Sc₃GaO in Pmmm, No. 47 was studied in SevenNet-l3i5 (machine-learned potential) (remark: without LO-TO splitting), where its ω_max(Γ) equals 399 cm⁻¹.

ordered BaSe₀.₂₅Te₀.₇₅ in Cmmm, No. 65 (+1.6% (001) biaxial strain) was studied in DFT-PBEsol (remark: without LO-TO splitting), where its ω_max(Γ) equals 120 cm⁻¹.

Within DFT-r2SCAN, cubic tantalum carbide (uniaxial strain ∥ [111]: +3%) (remark: without LO-TO splitting) is found to have an ω_max(Γ) of 530 cm⁻¹.

PNO in Cc, No. 9 was studied in DFT-HSE06 (remark: without LO-TO splitting), where its ω_max(Γ) equals 1339 cm⁻¹.

Within PET-OMAD-S (machine-learned potential), MgAg₃B in P6₃/mmc, No. 194 (remark: without LO-TO splitting) is found to have an ω_max(Γ) of 449 cm⁻¹.

Na7TaO6 in R3 was studied in MACE-MPA-0+D3(BJ) (machine-learned potential) (remark: without LO-TO splitting), where its ω_max(Γ) equals 673 cm⁻¹.

Ti2WNi in Fm-3m (+1% uniaxial strain along [001]) was studied in DFT-PBEsol (remark: without LO-TO splitting), where its ω_max(Γ) equals 282 cm⁻¹.

Within DFT-PBEsol, Ir2Si in Fm-3m (remark: without LO-TO splitting) is found to have an ω_max(Γ) of 390 cm⁻¹.

Within DFT-HSE06, LaYCuZn in F4̄3m, No. 216 (at the lattice parameters of LaYAgZn) (remark: without LO-TO splitting) is found to have an ω_max(Γ) of 123 cm⁻¹.

Within DFT-r2SCAN, Ti₂Pt₂NiCuAl₂ in P4̄m2, No. 115 (under 10 GPa) (remark: without LO-TO splitting) is found to have an ω_max(Γ) of 367 cm⁻¹.

Within DFT-PBEsol, Ba₂ZrMnO₆ in Fm3̄m, No. 225 (remark: not the ground state; without LO-TO splitting) is found to have an ω_max(Γ) of 749 cm⁻¹.

Within DFT-r2SCAN, WPd₃ in I4/mmm, No. 139 (uniaxial strain ∥ [110]: +2%) (remark: without LO-TO splitting) is found to have an ω_max(Γ) of 230 cm⁻¹.

Within DFT-PBEsol, stannite Cu₂CdSiTe₄ in I4̄2m, No. 121 (+3% biaxial strain in (110), no Poisson relaxation) (remark: without LO-TO splitting) is found to have an ω_max(Γ) of 323 cm⁻¹.

zincblende aluminum phosphide in F4̄3m, No. 216 (+1.5% [110]/[001] shear strain) was studied in DFT-PBEsol (remark: without LO-TO splitting), where its ω_max(Γ) equals 436 cm⁻¹. Measurements on unstrained AlP (zincblende, F-43m) find a zone-centre TO phonon of 439.4 cm⁻¹ (single crystal).

Within PET-MAD-S 1.6 (machine-learned potential), La2W4SiGe3C2 in I4mm (remark: without LO-TO splitting) is found to have an ω_max(Γ) of 742 cm⁻¹.

Within DFT-r2SCAN, anatase titanium dioxide in I4₁/amd, No. 141 (+2% (100) biaxial strain) (remark: without LO-TO splitting) is found to have an ω_max(Γ) of 650 cm⁻¹. As measured, unstrained TiO2 (anatase, I41/amd) has a highest zone-centre phonon of 639 cm⁻¹ (powder, Raman).

BaCaZnBi₂ in Cmc2₁, No. 36 (+1% (001) biaxial strain) was studied in DFT-PBEsol (remark: without LO-TO splitting), where its ω_max(Γ) equals 215 cm⁻¹.

Within MACE-MPA-0 (machine-learned potential), Nb₂TiAu₂ in I4/mmm, No. 139 (remark: without LO-TO splitting) is found to have an ω_max(Γ) of 204 cm⁻¹.

Within DFT-r2SCAN, ordered Sn₀.₂₅Si₀.₇₅O₂ in C2/m, No. 12 (remark: without LO-TO splitting) is found to have an ω_max(Γ) of 901 cm⁻¹.

Within DFT-r2SCAN, YMn2Ga2 in I4/mmm (remark: not the ground state; without LO-TO splitting) is found to have an ω_max(Γ) of 226 cm⁻¹.

Cd₃Mg₃S₂Se₄ in P3m1, No. 156 was studied in PET-OMat-S (machine-learned potential) (remark: without LO-TO splitting), where its ω_max(Γ) equals 350 cm⁻¹.

CsScSe₂ in R3̄m, No. 166 was studied in PET-OMAD-S (machine-learned potential) (remark: without LO-TO splitting), where its ω_max(Γ) equals 269 cm⁻¹.

CrFe₄Cu in F4̄3m, No. 216 was studied in DFT-PBEsol (remark: doubtful; without LO-TO splitting), where its ω_max(Γ) equals 394 cm⁻¹.

Within rev-vdW-DF2, PSeBr in R3m, No. 160 (remark: without LO-TO splitting) is found to have an ω_max(Γ) of 359 cm⁻¹.